Calculated properties

Within r2SCAN+rVV10, potassium silver tin selenide (K3AgSn3Se8) (#125) is found to have a bulk modulus of 22 GPa.
CaTe (F-43m) was studied in HSE06, where its energy of formation equals -1.59 eV/atom. As measured, CaTe (Fm-3m) has a formation enthalpy of -63 kcal/mol, or -1.37 eV/atom.
Within r²SCAN, intermetallic SrIrGa3 (#63) is found to have a bulk modulus of 77 GPa.
Ge7Hf24O64Sn (#111) was studied in r²SCAN, where its volume equals 10.9 Å³/atom.
Within r²SCAN, Ag16Ge8Hg7PdS32 (#1) is found to have a net moment of 0.00 μB/atom.
intermetallic Zr2CdIn3 (#65) was studied in r²SCAN, where its volume equals 21.8 Å³/atom.
Within r²SCAN, tantalum cobalt carbide (Ta4CoC2) (#63) is found to have a net moment of 0.00 μB/atom.
Cu2S2SiTe2Zn (#5) was studied in HSE06, where its calculated least direct gap equals 1.62 eV and its calculated band gap with spin-orbit coupling equals 1.53 eV.
Within DD-RSH-CAM with spin-orbit coupling, CaGe2O5 (P-1) is found to have a calculated band gap of 6.35 eV.
Within r²SCAN, intermetallic SrRh2Ga2 (#70) is found to have a shear modulus of 34 GPa and a Young's modulus of 89 GPa.
Within r2SCAN+rVV10, delta-O3SiSr is found to have a volume of 14.0 Å³/atom. Experimentally, O3SiSr (C2/c) has a volume of 14.87 Å³/atom (293 K, diffraction).
Within r2SCAN+rVV10, intermetallic KNi2In9 (#191) is found to have a density of 7.01 g/cm³, an energy above competing phases of 12 meV/atom, a cohesive energy of 3.07 eV/atom and a states at Fermi level of 0.30 per eV per atom.
As7In8S32Tc (#82) was studied in r²SCAN, where its density equals 3.36 g/cm³, its energy above competing phases equals 107 meV/atom and its cohesive energy equals 3.24 eV/atom.
Within RPBE, a (1 0 0)-oriented surface of scandium platinum germanide (Sc2PtGe) (#11) is found to have an adsorption energy of H by RPBE of -0.35 eV, an adsorption energy of CH3 by RPBE of 0.61 eV and an adsorption energy of H less that of CH3 by RPBE of -0.96 eV.
erbium indium selenide (Er2InSe) (#63) was studied in r2SCAN+rVV10 (remark: 4f moments left out), where its net moment equals 0.00 μB/atom.
the (1 1 0) chalcopyrite As2BeGe surface was studied in the study of adsorption in HSE06 (starting from r2SCAN's structures), where its adsorption energy of S by HSE06 equals -0.15 eV.
Within band alignment in G0W0 (on r2SCAN's bands), the (1 0 0) As4Si3 surface (#215) is found to have an ionisation energy by G0W0 of 5.74 eV and an electron affinity by G0W0 at the most stable face of 4.64 eV.
B2 TiCo (Pm-3m) was studied in r2SCAN+rVV10, where its shear modulus equals 91 GPa and its Young's modulus equals 231 GPa. Experiment gives TiCo (Pm-3m) a shear modulus of 54 GPa and a Young's modulus of 143 GPa.
gallium bismuth arsenide (Ga4BiAs3) (#215) was studied in HSE06+D3, where its net moment equals 0.00 μB/atom.
perovskite CMgNi3 was studied in r²SCAN (remark: the magnetic order is undecided), where its largest atomic moment equals 0.16 μB, its magnetisation equals 0.12 T, its size of the spin polarisation at Fermi level equals 65 % and its lead of parallel spins over the best other order equals 1 meV per magnetic atom.
the (1 0 0) intermetallic AuGa2 surface (#225) was studied in RPBE (remark: relaxed again to a volume 9% larger than its try's), where its adsorption energy of H by RPBE equals 0.33 eV.
Zn2SbI (I-42d) was studied in HSE06, where its calculated least direct gap equals 2.11 eV and its calculated band gap with spin-orbit coupling equals 1.85 eV.
strontium gallium oxide (Sr8Ga8O19) (#8) was studied in HSE06, where its calculated band gap equals 3.22 eV.
Within r²SCAN, the (100) surface of UMoSi (Pnma) is found to have a work function of 4.37 eV.
lanthanum copper silicide (La16CuSi11) (#81) was studied in r²SCAN, where its volume equals 28.9 Å³/atom.
Within r²SCAN, a (1 1 1)-oriented surface of zirconium germanide (Zr3Ge) (#86) is found to have a surface energy of 1.86 J/m2.
Within HSE06, Ca2CoGe2O7 (#113) is found to have an energy of formation of -2.21 eV/atom.
Within r²SCAN, the (1 1 0) Ag3O4Sb surface (#91) is found to have an ionization energy of 5.71 eV.
Within r2SCAN0, GeO32Zr15 (#1) is found to have an energy of formation of -3.66 eV/atom.
the (1 0 5) intermetallic Ti3Pd2 surface (#123) was studied in r²SCAN, where its surface energy equals 1.75 J/m2.
HoY3Fe4Ge8O28 (P1) was studied in PBEsol, where its density equals 5.16 g/cm³ and its energy above competing phases equals 77 meV/atom.
Within BEEF-vdW, on RPBE's structures, the (1 1 1) intermetallic MnFeGa2 surface (#123) is found to have an adsorption energy of O by BEEF-vdW of -0.27 eV, an adsorption energy of N by BEEF-vdW of 0.23 eV and an adsorption energy of N less that of O by BEEF-vdW of 0.49 eV.